Q: What does PET-OMat-S (machine-learned potential) give for Sn2SeTe [R-3m] (on the lattice of Pb2SeTe)?
A: The elastic stiffness c44 is 27.01 GPa, the Voigt-Reuss-Hill Poisson ratio ν<sub>VRH</sub> is 0.266, the longitudinal sound velocity v<sub>l</sub> (polycrystalline) is 3.107 km/s, the polycrystalline shear wave velocity is 1.755 km/s and the Debye temperature Θ<sub>D</sub> from the average sound velocity is 181.9 K.

Q: What does PET-MAD-S 1.6 (machine-learned potential) give for Ga5AlAs6 [R3]?
A: The elastic stiffness c44 is 32.87 GPa.

Q: What does PET-OMat-S (machine-learned potential) give for In2GaSb3 [P3m1]?
A: The elastic stiffness c44 is 16.48 GPa.

In the lab, NiAl (Pm-3m) shows a C44 of 113 GPa (β2 (CsCl type), single crystal, 298 K) and a Poisson's ratio of 0.31 (CsCl type (B2)).
Task: estimate the revTPSS result for B2 NiAl [No. 221].
Answer: elastic stiffness c44 135.2 GPa, Voigt-Reuss-Hill Poisson ratio ν<sub>VRH</sub> 0.300, longitudinal sound velocity v<sub>l</sub> (polycrystalline) 6.824 km/s, polycrystalline shear wave velocity 3.650 km/s and Debye temperature Θ<sub>D</sub> from the average sound velocity 534.6 K

Task: estimate the PET-MAD-S 1.6 (machine-learned potential) result for Ca2NF [P-3m1].
Answer: elastic stiffness c44 12.09 GPa, Voigt-Reuss-Hill Poisson ratio ν<sub>VRH</sub> 0.320, longitudinal sound velocity v<sub>l</sub> (polycrystalline) 6.072 km/s, polycrystalline shear wave velocity 3.123 km/s and Debye temperature Θ<sub>D</sub> from the average sound velocity 417.0 K

Q: What does GFN1-xTB (tight binding) give for Ga<sub>5</sub>P<sub>3</sub>As<sub>2</sub> [No. 160]?
A: The elastic stiffness c44 is 31.41 GPa.

Task: estimate the SevenNet-0 (machine-learned potential) result for YLuO<sub>3</sub> (yttrium lutetium oxide) [No. 155].
Answer: elastic stiffness c44 68.66 GPa, Voigt-Reuss-Hill Poisson ratio ν<sub>VRH</sub> 0.311, longitudinal sound velocity v<sub>l</sub> (polycrystalline) 5.668 km/s, polycrystalline shear wave velocity 2.967 km/s and Debye temperature Θ<sub>D</sub> from the average sound velocity 407.1 K

As measured, HfN (Fm-3m) has a C44 of 150 GPa (rock salt), a Poisson's ratio of 0.25 (cubic) and a Debye temperature of 421 K (B1, calorimetric, computed per mole of metal atoms only, low-temperature specific heat).
Q: What does r2SCAN+SOC give for rock salt HfN [No. 225]?
A: The elastic stiffness c44 is 125.4 GPa, the Voigt-Reuss-Hill Poisson ratio ν<sub>VRH</sub> is 0.256, the longitudinal sound velocity v<sub>l</sub> (polycrystalline) is 6.040 km/s, the polycrystalline shear wave velocity is 3.458 km/s and the Debye temperature Θ<sub>D</sub> from the average sound velocity is 505.7 K.

Task: estimate the PET-OMAD-S (machine-learned potential) result for ZrTa5C6 [P-3m1].
Answer: elastic stiffness c44 210.4 GPa

Q: What does EAM (force field) give for intermetallic CoCu [No. 141]?
A: The elastic stiffness c44 is 97.42 GPa, the Voigt-Reuss-Hill Poisson ratio ν<sub>VRH</sub> is 0.313, the longitudinal sound velocity v<sub>l</sub> (polycrystalline) is 5.047 km/s, the polycrystalline shear wave velocity is 2.632 km/s and the Debye temperature Θ<sub>D</sub> from the average sound velocity is 389.2 K.

Q: What does PET-OMat-S (machine-learned potential) give for Ta<sub>3</sub>WVC<sub>5</sub> (tantalum tungsten vanadium carbide) [No. 160]?
A: The elastic stiffness c44 is 208.1 GPa.

In experiments on Mo (Im-3m), the C44 is 110 GPa (bcc), the Poisson's ratio is 0.31 (bcc, 298 K), the longitudinal speed of sound is 6.29 km/s (293 K), the transverse speed of sound is 3.35 km/s (polycrystal, 295 K) and the Debye temperature is 459 K (b.c.c., 0 K).
Q: What does DFT (PBEsol) give for Mo?
A: The elastic stiffness c44 is 106.0 GPa, the Voigt-Reuss-Hill Poisson ratio ν<sub>VRH</sub> is 0.307, the longitudinal sound velocity v<sub>l</sub> (polycrystalline) is 6.569 km/s, the polycrystalline shear wave velocity is 3.468 km/s and the Debye temperature Θ<sub>D</sub> from the average sound velocity is 464.5 K.

Task: estimate the PET-OMAD-S (machine-learned potential) result for NaNbO<sub>3</sub> (sodium niobium oxide) [No. 161].
Answer: elastic stiffness c44 41.27 GPa, Voigt-Reuss-Hill Poisson ratio ν<sub>VRH</sub> 0.295, longitudinal sound velocity v<sub>l</sub> (polycrystalline) 6.313 km/s, polycrystalline shear wave velocity 3.406 km/s and Debye temperature Θ<sub>D</sub> from the average sound velocity 494.7 K

Task: estimate the PET-OMat-S (machine-learned potential) result for HfMoN<sub>2</sub> (hafnium molybdenum nitride) [No. 156].
Answer: elastic stiffness c44 172.5 GPa, Voigt-Reuss-Hill Poisson ratio ν<sub>VRH</sub> 0.271, longitudinal sound velocity v<sub>l</sub> (polycrystalline) 6.429 km/s, polycrystalline shear wave velocity 3.606 km/s and Debye temperature Θ<sub>D</sub> from the average sound velocity 535.9 K

Task: estimate the SevenNet-0 (machine-learned potential) result for intermetallic Mn<sub>2</sub>Fe<sub>3</sub>PdNi<sub>4</sub> [No. 99].
Answer: elastic stiffness c44 76.63 GPa, Voigt-Reuss-Hill Poisson ratio ν<sub>VRH</sub> 0.315, longitudinal sound velocity v<sub>l</sub> (polycrystalline) 4.943 km/s, polycrystalline shear wave velocity 2.567 km/s and Debye temperature Θ<sub>D</sub> from the average sound velocity 373.6 K

Task: estimate the MACE-MPA-0 (machine-learned potential) result for CsSrClI2 [P4/mmm].
Answer: elastic stiffness c44 3.35 GPa

Task: estimate the optB88-vdW result for In<sub>3</sub>PAs<sub>2</sub> [No. 119] (remark: doubtful).
Answer: elastic stiffness c44 30.70 GPa, Voigt-Reuss-Hill Poisson ratio ν<sub>VRH</sub> 0.304, empirical Vickers hardness estimate 3.478 GPa, longitudinal sound velocity v<sub>l</sub> (polycrystalline) 4.037 km/s, polycrystalline shear wave velocity 2.140 km/s and Debye temperature Θ<sub>D</sub> from the average sound velocity 232.0 K

Q: What does PET-OMat-S (machine-learned potential) give for Mg2Pt [P6222]?
A: The elastic stiffness c44 is 19.57 GPa, the Voigt-Reuss-Hill Poisson ratio ν<sub>VRH</sub> is 0.319, the longitudinal sound velocity v<sub>l</sub> (polycrystalline) is 4.127 km/s, the polycrystalline shear wave velocity is 2.127 km/s and the Debye temperature Θ<sub>D</sub> from the average sound velocity is 265.0 K.

Q: What does MACE-MPA-0 (machine-learned potential) give for Mg<sub>6</sub>S<sub>5</sub>Te [No. 156]?
A: The elastic stiffness c44 is 14.23 GPa, the Voigt-Reuss-Hill Poisson ratio ν<sub>VRH</sub> is 0.358, the longitudinal sound velocity v<sub>l</sub> (polycrystalline) is 5.368 km/s, the polycrystalline shear wave velocity is 2.526 km/s and the Debye temperature Θ<sub>D</sub> from the average sound velocity is 289.7 K.

Task: estimate the MACE-MPA-0 (machine-learned potential) result for NbMoN<sub>2</sub> (niobium molybdenum nitride) [No. 164].
Answer: elastic stiffness c44 151.2 GPa

Q: What does MACE-MPA-0 (machine-learned potential) give for In<sub>5</sub>PAs<sub>4</sub> [No. 82]?
A: The elastic stiffness c44 is 32.86 GPa.

Q: What does PET-OMat-S (machine-learned potential) give for Zr<sub>3</sub>TaC<sub>4</sub> (zirconium tantalum carbide) [No. 166]?
A: The elastic stiffness c44 is 186.8 GPa, the Voigt-Reuss-Hill Poisson ratio ν<sub>VRH</sub> is 0.208, the longitudinal sound velocity v<sub>l</sub> (polycrystalline) is 7.504 km/s, the polycrystalline shear wave velocity is 4.557 km/s and the Debye temperature Θ<sub>D</sub> from the average sound velocity is 645.4 K.

Task: estimate the PET-MAD-S 1.6 (machine-learned potential) result for TiTa2NbN4 [R3m].
Answer: elastic stiffness c44 160.3 GPa, Voigt-Reuss-Hill Poisson ratio ν<sub>VRH</sub> 0.312, longitudinal sound velocity v<sub>l</sub> (polycrystalline) 5.836 km/s, polycrystalline shear wave velocity 3.052 km/s and Debye temperature Θ<sub>D</sub> from the average sound velocity 464.4 K

Q: What does EAM (force field) give for intermetallic Fe<sub>3</sub>PtNi<sub>4</sub> [No. 123]?
A: The elastic stiffness c44 is 104.8 GPa, the Voigt-Reuss-Hill Poisson ratio ν<sub>VRH</sub> is 0.352, the longitudinal sound velocity v<sub>l</sub> (polycrystalline) is 4.719 km/s, the polycrystalline shear wave velocity is 2.257 km/s and the Debye temperature Θ<sub>D</sub> from the average sound velocity is 336.9 K.